When ZrHfN2 (Pmmn) is calculated with PET-OMAD-S (machine-learned potential), the volume is 12 Å³/atom.
When the Ti-Ag compound TiAg (Pmma, no. 51) is calculated with TM, the volume is 17 Å³/atom. As measured, TiAg (P4/mmm) has a volume of 17.17 Å³/atom (diffraction).
When Cd3Sc3Sb3SeS2 (Cm) is calculated with PET-OMat-S (machine-learned potential), the volume is 32 Å³/atom.
When the Sc-Ag-Sn compound ScAgSn (Amm2, no. 38) is calculated with r²SCAN, the density of states within about 0.4 eV of the Fermi level is 0.545 states/eV per atom and the highest zone-centre vibration of the computed cell is 221.3 cm⁻¹.
When C54 TiGe2 (Fddd) (+2% biaxial strain in the (100) plane) is calculated with r²SCAN, the density of states within about 0.2 eV of the Fermi level is 0.368 states/eV per atom, the energy relative to the unstrained cell is 11.52 meV/atom and the mean in-plane stress, positive in tension is 5.383 GPa.
We ran PET-MAD-S 1.6+D3(BJ) (machine-learned potential) on RbCa2Cl5 (rubidium calcium chloride) (Immm, no. 71) (at 6 GPa) and found that its volume is 23 Å³/atom.
We ran PBEsol on InGaAsBi (P-4m2, no. 115) (constrained to the InGaAsSb lattice) and found that its lowest optical phonon at the zone centre (negative if imaginary) is 14.05 cm⁻¹.
We ran rVV10 on 2H-SnS2 (P-3m1) (+0.75% shear strain between [0001] and [11-20]) and found that its energy relative to the unstrained cell is 0.042 meV/atom and its shear stress is 0.076 GPa.
We ran PET-OMat-S (machine-learned potential) on zinc germanium diarsenide (R3m, no. 160) and found that its volume is 24 Å³/atom. Experiment gives ZnGeAs2 (I-42d) a volume of 22.40 Å³/atom (diffraction).
When Bi2OSe2 (Cmc21) is calculated with PBEsol, the hole mass (harmonic mean over directions) is 0.623 m_e, the shear modulus (Hill average) is 21.51 GPa, the Young's modulus (Hill average) is 55.75 GPa, the Poisson's ratio (Hill average) is 0.296 and the longitudinal speed of sound in a polycrystal is 3.006 km/s.
When zirconium orthogermanate (Cmmm, no. 65) is calculated with r²SCAN, the hole mass (harmonic mean over directions) is 1.709 m_e.
We ran MS0 on WNb3C3 (R3m) and found that its formation energy is -0.3 eV/atom.
When Ca4SeSF4 (Cmmm, no. 65) is calculated with RPA@r²SCAN, the energy of mixing from Ca2SeF2 and Ca2SF2 in the I4/mmm structure is 1.994 meV/atom.
We ran PBEsol on Ca2TiPbO6 (Fm-3m) and found that its lowest optical phonon at the zone centre (negative if imaginary) is -239.6 cm⁻¹, its mean electronic relative permittivity is 5.513, its long-wavelength refractive index (mean over directions) is 2.348 and its birefringence (extraordinary less ordinary index) is 0.000.
When TaTiSi2As2 (P4mm, no. 99) (constrained to the TaVSi2As2 lattice) is calculated with r²SCAN, the phonon-limited resistivity at 300 K is 22 μΩ cm.
When ordered Al0.25In0.75P0.5As0.25Sb0.25 (P1, no. 1) (uniaxial strain ε = +2% along [010]) is calculated with PBEsol, the lowest optical phonon at the zone centre (negative if imaginary) is 54.87 cm⁻¹.